Task: estimate the SevenNet-0 (machine-learned potential) result for NaBiO3 in R3c (started as R3c).
Answer: isotropic shear modulus μ (Hill approximation) 47.61 GPa, Hill Young's modulus EH 120.7 GPa, E − E(R-3c) -12.46 meV per atom, Hill-averaged Poisson ratio 0.268, polycrystalline longitudinal sound velocity 4.744 km/s and speed of sound (shear waves, polycrystal) 2.671 km/s

In the lab, unstrained AgZn (Pm-3m) shows a C11 of 101.9 GPa (ultrasonic pulse-echo data of Matsuo 1980) and a C44 of 54.8 GPa (ultrasonic pulse-echo data of Matsuo 1980).
Q: What does PET-OMat-S (machine-learned potential) give for the Ag-Zn compound AgZn in Pm-3m, #221 (on the lattice of HfZn)?
A: The isotropic shear modulus μ (Hill approximation) is 12.06 GPa, the Hill Young's modulus EH is 33.32 GPa, the elastic constant C11 is 49.25 GPa, the elastic constant C12 is 45.93 GPa, the elastic constant C44 is 32.65 GPa and the Hill-averaged Poisson ratio is 0.382.

Q: What does PET-OMat-S (machine-learned potential) give for GaRu3C (gallium ruthenium carbide) in Pm-3m, #221?
A: The isotropic shear modulus μ (Hill approximation) is 131.5 GPa, the Hill Young's modulus EH is 333.9 GPa, the elastic constant C11 is 487.4 GPa, the elastic constant C12 is 118.4 GPa, the elastic constant C44 is 104.5 GPa and the Hill-averaged Poisson ratio is 0.270.

Task: estimate the MACE-MPA-0 (machine-learned potential) result for Ir2CoNiSi4 (iridium cobalt nickel silicide) in Pm, #6.
Answer: isotropic shear modulus μ (Hill approximation) 88.01 GPa and Hill Young's modulus EH 228.7 GPa

Q: What does MACE-MPA-0 (machine-learned potential) give for Sc2PbSnO6 (scandium lead tin oxide) in R-3, #148?
A: The isotropic shear modulus μ (Hill approximation) is 54.95 GPa, the Hill Young's modulus EH is 144.2 GPa, the elastic constant C11 is 233.9 GPa, the elastic constant C12 is 116.6 GPa, the elastic constant C13 is 65.82 GPa and the elastic constant C33 is 202.2 GPa.

Task: estimate the SevenNet-0 (machine-learned potential) result for Pb2SnS3 (lead tin sulfide) in P-3m1, #164.
Answer: isotropic shear modulus μ (Hill approximation) 21.39 GPa, Hill Young's modulus EH 56.19 GPa, elastic constant C11 78.64 GPa, elastic constant C12 32.31 GPa, elastic constant C13 41.45 GPa and elastic constant C33 64.96 GPa

Q: What does PET-OMat-S (machine-learned potential) give for Ta3Nb5C8 (tantalum niobium carbide) in P3m1, #156?
A: The isotropic shear modulus μ (Hill approximation) is 95.77 GPa, the Hill Young's modulus EH is 256.9 GPa, the elastic constant C11 is 432.9 GPa, the elastic constant C12 is 177.9 GPa, the elastic constant C13 is 157.9 GPa and the elastic constant C33 is 595.5 GPa.

Q: What does SevenNet-0 (machine-learned potential) give for RuCoNi2Si8 (ruthenium cobalt nickel silicide) in Cm, #8?
A: The isotropic shear modulus μ (Hill approximation) is 13.12 GPa, the Hill Young's modulus EH is 38.22 GPa, the Hill-averaged Poisson ratio is 0.457, the polycrystalline longitudinal sound velocity is 5.703 km/s, the speed of sound (shear waves, polycrystal) is 1.607 km/s and the elastic-constant Debye temperature TD is 228.2 K.

Task: estimate the MACE-MPA-0 (machine-learned potential) result for the La-Mn-Co compound LaMn2Co3 in P6/mmm, #191.
Answer: isotropic shear modulus μ (Hill approximation) 44.72 GPa, Hill Young's modulus EH 118.1 GPa, elastic constant C11 153.2 GPa, elastic constant C12 73.88 GPa, elastic constant C13 82.69 GPa and elastic constant C33 220.6 GPa

Q: What does MACE-MPA-0 (machine-learned potential) give for AuInSn in Cm?
A: The isotropic shear modulus μ (Hill approximation) is 16.50 GPa, the Hill Young's modulus EH is 45.38 GPa, the Hill-averaged Poisson ratio is 0.375, the polycrystalline longitudinal sound velocity is 2.975 km/s, the speed of sound (shear waves, polycrystal) is 1.330 km/s and the elastic-constant Debye temperature TD is 151.7 K.

Task: estimate the PET-OMAD-S (machine-learned potential) result for Cd3HgSe3Te in P3m1, #156.
Answer: isotropic shear modulus μ (Hill approximation) 13.65 GPa, Hill Young's modulus EH 37.38 GPa, elastic constant C11 66.53 GPa, elastic constant C12 41.22 GPa, elastic constant C13 33.64 GPa and elastic constant C33 78.13 GPa

Experimentally, WN (phase not stated) has a Young's modulus of 390 GPa (single crystal).
Q: What does PET-MAD-S 1.6 (machine-learned potential) give for δ-tungsten mononitride?
A: The isotropic shear modulus μ (Hill approximation) is 133.8 GPa, the Hill Young's modulus EH is 356.2 GPa, the elastic constant C11 is 556.0 GPa, the elastic constant C12 is 207.9 GPa, the elastic constant C13 is 251.5 GPa and the elastic constant C33 is 633.6 GPa.

Task: estimate the PET-OMat-S (machine-learned potential) result for Ga2AlAs2Sb in P3m1, #156.
Answer: isotropic shear modulus μ (Hill approximation) 33.67 GPa, Hill Young's modulus EH 83.85 GPa, elastic constant C11 104.7 GPa, elastic constant C12 32.17 GPa, elastic constant C13 26.15 GPa and elastic constant C33 115.3 GPa

Q: What does SevenNet-l3i5+D3(BJ) (machine-learned potential) give for InAl3O6 (indium aluminum oxide) in R3, #146?
A: The isotropic shear modulus μ (Hill approximation) is 110.9 GPa, the Hill Young's modulus EH is 282.8 GPa, the elastic constant C11 is 395.4 GPa, the elastic constant C12 is 162.0 GPa, the elastic constant C13 is 110.1 GPa and the elastic constant C33 is 340.3 GPa.

Task: estimate the LDA result for AlBNP in P-6m2, #187.
Answer: isotropic shear modulus μ (Hill approximation) 50.10 GPa, Hill Young's modulus EH 124.9 GPa, elastic constant C11 444.2 GPa, elastic constant C12 156.4 GPa, elastic constant C13 1.76 GPa and elastic constant C33 29.19 GPa

Task: estimate the PBE result for InGaAs2 (indium gallium arsenide) in Amm2, #38.
Answer: isotropic shear modulus μ (Hill approximation) 30.83 GPa, Hill Young's modulus EH 77.56 GPa, Hill-averaged Poisson ratio 0.258, Vickers hardness (empirical model) 4.656 GPa, polycrystalline longitudinal sound velocity 4.251 km/s and speed of sound (shear waves, polycrystal) 2.429 km/s

Q: What does MACE-MPA-0 (machine-learned potential) give for InGaAlN3 (indium gallium aluminum nitride) in Imm2, #44?
A: The isotropic shear modulus μ (Hill approximation) is 79.86 GPa, the Hill Young's modulus EH is 204.8 GPa, the Hill-averaged Poisson ratio is 0.282, the Vickers hardness (empirical model) is 12.06 GPa, the polycrystalline longitudinal sound velocity is 6.862 km/s and the speed of sound (shear waves, polycrystal) is 3.779 km/s.

Task: estimate the SevenNet-l3i5 (machine-learned potential) result for the Mn-Fe-Pt-Co compound MnFe2Pt4Co5 in Pmmm, #47.
Answer: isotropic shear modulus μ (Hill approximation) 90.65 GPa, Hill Young's modulus EH 238.1 GPa, Hill-averaged Poisson ratio 0.313, polycrystalline longitudinal sound velocity 4.958 km/s, speed of sound (shear waves, polycrystal) 2.586 km/s and elastic-constant Debye temperature TD 369.4 K

Q: What does SevenNet-l3i5 (machine-learned potential) give for Cu2SiO4 in I41/amd, #141?
A: The isotropic shear modulus μ (Hill approximation) is 41.34 GPa, the Hill Young's modulus EH is 106.6 GPa, the elastic constant C11 is 308.1 GPa, the elastic constant C12 is 136.1 GPa, the elastic constant C13 is 63.01 GPa and the elastic constant C33 is 40.92 GPa.

Q: What does MACE-MPA-0 (machine-learned potential) give for YCo3AlSi in P63/mmc?
A: The isotropic shear modulus μ (Hill approximation) is 74.79 GPa, the Hill Young's modulus EH is 191.0 GPa, the elastic constant C11 is 231.4 GPa, the elastic constant C12 is 86.09 GPa, the elastic constant C13 is 102.1 GPa and the elastic constant C33 is 241.7 GPa.

In the lab, InSb (F-43m) shows a shear modulus of 24.2 GPa (zincblende, isotropic polycrystal average), a Young's modulus of 61.9 GPa (zincblende, isotropic polycrystal average), a C11 of 67.2 GPa (single crystal, 298 K, adiabatic), a C12 of 36.7 GPa (zincblende, 298 K), a C44 of 30.2 GPa (ZnS type, single crystal, adiabatic) and a Poisson's ratio of 0.298 (isotropic average of measured elastic constants).
Task: estimate the PET-OMat-S (machine-learned potential) result for indium antimonide.
Answer: isotropic shear modulus μ (Hill approximation) 16.38 GPa, Hill Young's modulus EH 42.90 GPa, elastic constant C11 50.09 GPa, elastic constant C12 31.17 GPa, elastic constant C44 23.66 GPa and Hill-averaged Poisson ratio 0.309

Task: estimate the PET-MAD-S 1.6 (machine-learned potential) result for SbGa5As6 in P31m.
Answer: isotropic shear modulus μ (Hill approximation) 13.31 GPa, Hill Young's modulus EH 36.91 GPa, elastic constant C11 70.93 GPa, elastic constant C12 49.68 GPa, elastic constant C13 44.72 GPa and elastic constant C33 69.96 GPa

Task: estimate the SevenNet-0 (machine-learned potential) result for ZrTaSi4 (zirconium tantalum silicide) in Amm2, #38.
Answer: isotropic shear modulus μ (Hill approximation) 55.65 GPa and Hill Young's modulus EH 148.6 GPa

Task: estimate the SevenNet-0 (machine-learned potential) result for SbVO4 in I-4m2, #119 (remark: not the ground state).
Answer: isotropic shear modulus μ (Hill approximation) 47.32 GPa, Hill Young's modulus EH 127.3 GPa, elastic constant C11 281.6 GPa, elastic constant C12 77.20 GPa, elastic constant C13 97.73 GPa and elastic constant C33 160.9 GPa